* SrB₂S₄ (Cccm): DD-RSH-CAM calculated bandgap energy 4.07 eV
* WZr₂S₂Se₄ (P3m1): r2SCAN+D3(BJ) calculated bandgap energy 0.00 eV
* Ti₇Ru intermetallic (I4/mmm): r2SCAN+SOC calculated bandgap energy 0.00 eV
* Be₃ZnS₃Te (Pm): DFT (PBEsol) calculated bandgap energy 1.06 eV
* aluminum (Fm3̄m), at 5 GPa: r2SCAN meta-GGA calculated bandgap energy 0.00 eV [measured: Al (Fm-3m) at ambient pressure: band gap 0 eV (a metal, no gap)]
* Cu₃Ag intermetallic (P6₃/mmc): HSE06 hybrid DFT calculated bandgap energy 0.00 eV
* cadmium mercury sulfide Cd₃Hg₂S₅ (Imm2): BEEF-vdW calculated bandgap energy 0.36 eV
* magnesium thioaluminate (R3̄m): rev-vdW-DF2 calculated bandgap energy 2.07 eV [measured: MgAl2S4 (Pnma): optical gap 4.33 eV (at 13 K, by optical absorption, on a single crystal)]
* C₆H₅FN₂ (P1̄), at 4 GPa: rVV10 calculated bandgap energy 3.09 eV
* PbGeO3 (Pmmn): HSE06 hybrid DFT calculated bandgap energy 3.72 eV [measured: PbGeO3 (phase not stated): optical gap 3.94 eV (powder, nanostructure, flower-like microstructures of nanorods 100-300 nm wide, optical absorption edge)]
* ruthenium iridium oxide RuIrO₄ (Pmn2₁), (001)-plane biaxial strain: +1.2%: r2SCAN meta-GGA calculated bandgap energy 0.00 eV
* C4H12CuN2O6 (C2/c): HSEsol calculated bandgap energy 3.80 eV